Calculated properties

## Fe3Al3Ge2 (P-1)
r2SCAN results
V/N: 13.6 A^3/atom

## Bi2CoFeO6 (R3), (10-14) surface
r2SCAN results
γ<sub>surf</sub>: 0.98 J/m^2

## YFeH<sub>4</sub> (Cmcm, orthorhombic)
r2SCAN+rVV10 results
elastic shear modulus: 64 GPa
Young's modulus: 162 GPa

## orthorhombic CaZrO<sub>3</sub>
HSE06 results
V/N: 12.8 A^3/atom
measured: volume = 12.87 Å³/atom (diffraction)